Within HSE06 hybrid DFT, LaLu(BO3)2 (#148) is found to have a magnetic moment per atom of 0.00 μB/atom. Cu3Mg2O6 (#1) was studied in r2SCAN meta-GGA, where its magnetic moment per atom equals 0.00 μB/atom. PbMn2ThO6 (Pmc21) was studied in PBE+U, where its volume equals 12.8 A^3/atom. SrLa2Mg2Sn3 (P4/mmm) was studied in r2SCAN meta-GGA, where its formation energy per atom equals -0.62 eV per atom. Within DFT (PBE), CoAsS (#198) is found to have a computed band gap of 0.86 eV. Experiment gives CoAsS (cobaltite, Pca21) a band gap of 0.75 eV (298 K). T′-La2CuO4 (I4/mmm) was studied in HSE06 hybrid DFT, where its formation energy per atom equals -2.73 eV per atom. Within HSE06 hybrid DFT, Rb3Li2I5 (#44) is found to have a computed minimum direct band gap of 4.64 eV. Within r²SCAN+rVV10, Pd2I2BrCl (#1) is found to have a density ρ of 5.78 g/cm3, a signed distance to the hull of all other phases (positive above) of 32 meV atom⁻¹ and a cohesive energy (E_coh) of 2.82 eV per atom. Within r2SCAN meta-GGA, MgZr3Nb6 (P4/mmm) is found to have a density ρ of 7.11 g/cm3, a signed distance to the hull of all other phases (positive above) of 56 meV atom⁻¹, a cohesive energy (E_coh) of 5.68 eV per atom and a density of states at the Fermi energy of 1.35 per eV per atom. Na4Al3Ti3O12Cl (#218) was studied in r2SCAN meta-GGA, where its magnetic moment per atom equals 0.00 μB/atom. NiCoF6 (#148) was studied in HSE06 hybrid DFT, where its volume equals 11.4 A^3/atom. RbLiF2 (#227) was studied in DFT (PBE), where its density ρ equals 3.08 g/cm3, its signed distance to the hull of all other phases (positive above) equals 144 meV atom⁻¹ and its cohesive energy (E_coh) equals 3.83 eV per atom. SrEr2O4 (#62) was studied in HSE06 hybrid DFT (remark: 4f moments left out), where its magnetic moment per atom equals 0.00 μB/atom. Within r2SCAN meta-GGA, BiInO3 (Pna21) is found to have a volume of 14.2 A^3/atom. When it is measured, the volume is 13.99 Å³/atom (diffraction). Within r²SCAN+U, Rb2HgMnF6 (#225) is found to have a maximum on-site magnetic moment of 4.18 Bohr magnetons, a net magnetization of 0.00 T and a ferromagnetic stabilization energy relative to the lowest competing magnetic order of -18 meV per magnetic atom. Within r2SCAN meta-GGA, ScNiSi (#189) is found to have a density ρ of 5.04 g/cm3, a cohesive energy (E_coh) of 5.25 eV per atom and a density of states at the Fermi energy of 0.338 per eV per atom. Within HSE06 hybrid DFT, Sr3Tm2O6 (#167) (remark: 4f moments left out) is found to have a magnetic moment per atom of 0.00 μB/atom. Within r2SCAN meta-GGA, Mn2BeSi3 (#99) is found to have a formation energy per atom of -0.27 eV per atom. Within DFT (PBEsol), EuF2 (#225) is found to have a PBEsol band gap excluding f states (at the Hubbard-I valence) of 6.5 eV. Within r²SCAN+rVV10, TlIn3S5 (#12) is found to have a computed band gap of 2.09 eV. TiCl3 (#2) was studied in r²SCAN+rVV10, where its magnetic moment per atom equals 0.00 μB/atom. Within r2SCAN meta-GGA, Mn2Ni2GeSb (#122) is found to have a computed band gap of 0.00 eV. Within r2SCAN meta-GGA, CdTe2 (#205) is found to have a density ρ of 6.47 g/cm3, a signed distance to the hull of all other phases (positive above) of 65 meV atom⁻¹ and a cohesive energy (E_coh) of 2.18 eV per atom. Within r²SCAN+rVV10, Cs2Zn3S4 (#21) is found to have a computed minimum direct band gap of 3.03 eV.